Computed values

crystal; space group; case; theory; remark; result; lab value
tetragonal BaMnPBi; I4/mmm; -; PET-OMat-S (machine-learned potential); -; lowest optical phonon at the zone centre (negative if imaginary) 30.99 cm⁻¹; -
fluorite-type SrF₂; -; -1.6% biaxial strain in the (110) plane; MACE-MPA-0 (machine-learned potential); -; "energy relative to the unstrained cell 3.278 meV/atom; mean in-plane stress, positive in tension -1.975 GPa"; -
WTe₂; -; two-dimensional crystal; revPBE; -; electron affinity 3.58 eV; -
monoclinic ordered Na₀.₅Li₀.₅Pd₃; C2/m; +2% biaxial strain in the (001) plane; r2SCAN meta-GGA; -; volume 15.2 Å³ per atom; -
monoclinic LiAu₇O₄; C2/m; -; DFT (PBEsol); -; hole mass (harmonic mean over directions) 0.237 m_e; -
Ca2AsCl; P3m1; -; PET-MAD-S 1.6 (machine-learned potential); -; energy of formation -1.90 eV per atom; -
monoclinic Al₅InN₄As₂; Cm; +2.4% uniaxial strain along [001]; RPBE+D3; -; density of states within about 0.4 eV of the Fermi level 0.036 states/eV per atom; -
sinoite (Si₂N₂O); -; +3% biaxial strain in the (010) plane; PBE+D3(BJ); -; volume 12.4 Å³ per atom; unstrained Si2N2O (Cmc21): volume 11.82 Å³/atom (diffraction)
L12 FePt₃; -; -; DFT (PBEsol); not the ground state; bulk modulus 259 GPa; -
orthorhombic AlB₃N₄; Imm2; at 2 GPa; GFN1-xTB (tight binding); -; theoretical band gap 0.97 eV; -
cubic perovskite AlBiO3; Pm-3m; -; r2SCAN meta-GGA; -; "density 8.890 g/cm³; mean distance to the nearest neighbour 2.034 Å; lattice constant a 3.757 Å; mean distance from the Al site to its 6 nearest neighbours 1.879 Å"; AlBiO3 (perovskite, R3c): density 8.201 g/cm³ (from unit-cell volume)
trigonal ordered Zr₀.₅Ti₀.₅S₂; P-3m1; -1.2% biaxial strain in the (0001) plane; PBE+D3(BJ); -; "lattice constant a 3.467 Å; lattice constant c 11.27 Å; density 3.784 g/cm³; mean distance to the nearest neighbour 2.479 Å; shortest distance from S to its first shell of neighbours 2.433 Å; longest distance from S to its first shell of neighbours 2.524 Å"; -
Nb; Im-3m; -; DFT (PBEsol); -; volume 17.5 Å³ per atom; volume 17.98 Å³/atom (diffraction)
orthorhombic Mg₂CuO₃; Immm; -1.6% uniaxial strain along [010]; MACE-MPA-0 (machine-learned potential); -; "energy relative to the unstrained cell 1.303 meV/atom; uniaxial stress, positive in tension -2.783 GPa"; -
monoclinic GaAl₃PAs₃; Pm; on the lattice of InAl3PAs3; DFT (PBEsol); -; theoretical band gap 1.04 eV; -
tetragonal SrCaZrTiO₆; I-4; -2% uniaxial strain along [100]; DFT-LDA; -; "energy relative to the unstrained cell 3.376 meV/atom; uniaxial stress, positive in tension -4.521 GPa"; -